The Vac$_\text{Al}^{0}$ defect in rhombohedral V$_2$AlN [#166] (28-atom cell, from the pure elements) was studied in rMS-RPBEl (remark: doubtful: it includes the strain energy of another functional's geometry), where its ΔE$_f$ equals 2.44 eV.
H substituting for O in La3BiO [R-3m] (1 in 9) was studied in MS0, where its electronic DOS in a window of about ±0.4 eV centered on the Fermi energy equals 1.002 states/eV per atom.
monoclinic ordered Hf$_{0.25}$Zr$_{0.75}$MoSi [#6] was studied in SevenNet-l3i5 (machine-learned potential), where its E$_f$ equals -0.74 eV atom⁻¹.
the (11$\bar{2}$0) trigonal ordered Ga$_{0.75}$Al$_{0.25}$P$_{0.25}$Sb$_{0.75}$ surface [#156] (4.2 Å film) was studied in PBEsol, where its surface energy γ equals 0.46 J m-2.
orthorhombic Ag$_2$In [#62] was studied in r2SCAN+SOC, where its electronic DOS in a window of about ±0.4 eV centered on the Fermi energy equals 0.276 states/eV per atom.
The Sn$_\text{Se}^{0}$ defect in monoclinic Cu$_2$SnS$_2$Se [#8] (36-atom cell, from the pure elements) was studied in r2SCAN, where its ΔE$_f$ equals 1.19 eV.
Within PBEsol, the (100) tetragonal Pt$_4$ZnAl$_3$ surface [#139] (8.0 Å film) is found to have a work function φ of 4.81 eV.
Within PBEsol, a two-dimensional structure of PtSnNb$_2$S$_8$ is found to have an electronic DOS in a window of about ±0.4 eV centered on the Fermi energy of 0.321 states/eV per atom.
Within r2SCAN, the V$_\text{In}^{0}$ defect (site 2 of 3) in monoclinic ordered In$_{0.375}$Al$_{0.625}$P$_{0.125}$As$_{0.875}$ [#6] (32-atom cell, from the pure elements) (remark: doubtful) is found to have a ΔE$_f$ of 3.83 eV.
Co2Al5 [P63/mmc] was studied in AM05 (remark: doubtful: it includes the strain energy of another functional's geometry), where its E$_f$ equals -0.47 eV atom⁻¹. As measured, it has a formation enthalpy of -70 kcal/mol (298 K).
The (010) surface of InAl3P4 [Cm] (7.9 Å film) was studied in HISS, where its valence band maximum below the vacuum level equals 6.47 eV.
Within HSE06, the Ir$_\text{Ru}$ defect (8-fold site) in tetragonal Y$_3$NbRu$_4$ [#123] (1 in 16) (remark: doubtful: it includes the strain energy of another functional's geometry) is found to have an energy of substitution of -1.12 eV.
Within r2SCAN, the Ga$_\text{B}$ defect in trigonal YNi$_3$AuB [#162] (1 in 6) is found to have an electronic DOS in a window of about ±0.4 eV centered on the Fermi energy of 0.455 states/eV per atom.
Sn substituting for P (site 5 of 7) in Ag3P11 [Cm] (1 in 22) was studied in PBEsol, where its energy of substitution equals 0.67 eV.
Within PBEsol, a neutral B interstitial in HfTiGe [I4/mmm] (30-atom cell, from the pure elements) is found to have a ΔE$_f$ of -0.24 eV.
The (100) surface of GdCrO3 [Pnma] (11.0 Å film) was studied in PBEsol+DMFT (remark: not the ground state), where its maximum long-time d-shell magnetic moment in the paramagnetic phase equals 2.877 μ_B and its largest unscreened (instantaneous) d-shell local moment equals 3.027 μ_B.
Within r2SCAN+rVV10, the V$_\text{Ni}^{0}$ defect in rhombohedral La$_2$Ru$_3$Ni [#166] (24-atom cell) is found to have an electronic DOS in a window of about ±0.4 eV centered on the Fermi energy of 0.843 states/eV per atom.
orthorhombic VAu$_2$ [#63] was studied in PBEsol, where its mean atomic volume equals 16.1 Å³/atom. When it is measured, the volume is 15.93 Å³/atom (diffraction).
Within WC, tetragonal Mg$_6$YTi [#123] is found to have an electronic DOS in a window of about ±0.4 eV centered on the Fermi energy of 0.821 states/eV per atom, a spin polarization ratio near the Fermi energy of 2.54 % and a largest atomic spin magnetic moment of 1.231 μ_B.
the (100) orthorhombic TaNbWSi$_6$ surface [#42] (9.2 Å film) was studied in HSE03, where its electronic DOS in a window of about ±0.2 eV centered on the Fermi energy equals 0.298 states/eV per atom.
A neutral Ti-on-Sc antisite in ScTi2Ir9 [P4/mmm] (48-atom cell, from the pure elements) was studied in r2SCAN+rVV10, where its ΔE$_f$ equals -0.53 eV.
The Sb$_\text{Te}$ defect in monoclinic TaPt$_2$Se$_5$Te [#8] (1 in 6) was studied in r2SCAN+D3(BJ), where its unit cell dimension a equals 13.56 Å, its unit-cell parameter b equals 3.615 Å, its c-axis lattice parameter equals 8.569 Å, its average of the 3 shortest interatomic distances from the doping site equals 2.800 Å and its per-atom volume change ΔV/V$_0$ equals 0.191 %.
Au6In2Bi3Sb [Pm] was studied in r2SCAN, where its average distance between Bi and its 6 nearest neighbours equals 3.009 Å and its average distance between Sb and its 6 nearest neighbours equals 2.897 Å.
A neutral O interstitial in Ba2TiRuO6 [P4/mmm] (30-atom cell, from the pure elements) was studied in r2SCAN, where its ΔE$_f$ equals 2.20 eV.